DFT results

- Zr4Fe2Ga5 (space group P2/m, monoclinic): r2SCAN meta-GGA magnetic moment at the Fe site 2.05 μB
- Tl2NpO2F4 (space group C2/m, monoclinic): r2SCAN+U magnetic moment at the Np site 0.81 μB, magnetic moment at the O site -0.04 μB
- Sc6CrBi2 (space group P-62m, hexagonal): r2SCAN meta-GGA magnetic moment at the Cr site -3.12 μB
- RbK2NpCl6 (space group P21/c, monoclinic): r2SCAN+U magnetic moment at the Np site 3.70 μB
- Cr2ReO6 (space group P42/mnm): r2SCAN+U magnetic moment at the Cr site 2.44 μB, magnetic moment at the Re site 0.57 μB [expt.: ordered moment 1.63 μB (for Cr, 2 K, neutron powder diffraction), ordered moment 0.26 μB (for Re, 2 K, neutron powder diffraction)]
- YAl2CmO6 (space group Imm2, orthorhombic): r2SCAN meta-GGA μ_Cm 6.37 μB
- MnRh5Ga4 (space group P4/mmm): r2SCAN meta-GGA magnetic moment at the Mn site 4.00 μB
- Ag3Ni3PtO8 (space group C2/m, monoclinic): r2SCAN+U magnetic moment at the Pt site -0.12 μB
- Eu2Cl5 (space group C2/c): r2SCAN+rVV10 magnetic moment at the Eu site 6.45 μB
- BiMg2HfO6 (space group R3): r2SCAN meta-GGA magnetic moment at the Bi site 0.11 μB
- K2AgPuCl6 (space group P21/c, monoclinic): r2SCAN+U magnetic moment at the Pu site 4.71 μB
- Ni2MnAl (space group I4/mmm, tetragonal): r2SCAN meta-GGA magnetic moment at the Ni site 0.64 μB, magnetic moment at the Mn site 3.62 μB, magnetic moment at the Al site -0.04 μB
- Y2CoPt4Ge3 (space group P-4m2, tetragonal): r2SCAN meta-GGA magnetic moment at the Co site 2.05 μB
- CaCuVTe3 (space group P21/m, monoclinic): r2SCAN+rVV10 magnetic moment at the Cu site -0.07 μB, magnetic moment at the V site 2.24 μB
- Sc6Co5Zn (space group Immm, orthorhombic): r2SCAN meta-GGA magnetic moment at the Zn site -0.09 μB
- HfVAl6 (space group P4/mmm): r2SCAN meta-GGA magnetic moment at the V site 0.14 μB
- BaSrPuN3 (space group C2/c, monoclinic): r2SCAN meta-GGA magnetic moment at the Pu site 2.89 μB
- K2Np2PuS6 (space group C2/m): r2SCAN+rVV10 magnetic moment at the Np site 3.43 μB, magnetic moment at the Pu site 4.48 μB
- Rh2NiSb (space group Pmmn, orthorhombic): r2SCAN meta-GGA magnetic moment at the Rh site 0.17 μB, magnetic moment at the Ni site 0.66 μB
- MnRuZn2 (space group I4/mmm, tetragonal): r2SCAN meta-GGA magnetic moment at the Mn site 3.79 μB, magnetic moment at the Ru site 0.80 μB, magnetic moment at the Zn site -0.05 μB
- CuMnGaO4 (space group P4122): r2SCAN+U magnetic moment at the Cu site -0.17 μB, magnetic moment at the Mn site 2.92 μB
- YHfRh (space group C2/m, monoclinic): r2SCAN meta-GGA magnetic moment at the Y site 0.08 μB, magnetic moment at the Hf site 0.04 μB, magnetic moment at the Rh site 0.04 μB
- Rb4KCe3Se8 (space group R-3m, rhombohedral): r2SCAN+rVV10 magnetic moment at the Ce site 0.43 μB
- VCo7 (space group P-6m2, hexagonal): r2SCAN meta-GGA magnetic moment at the V site -1.57 μB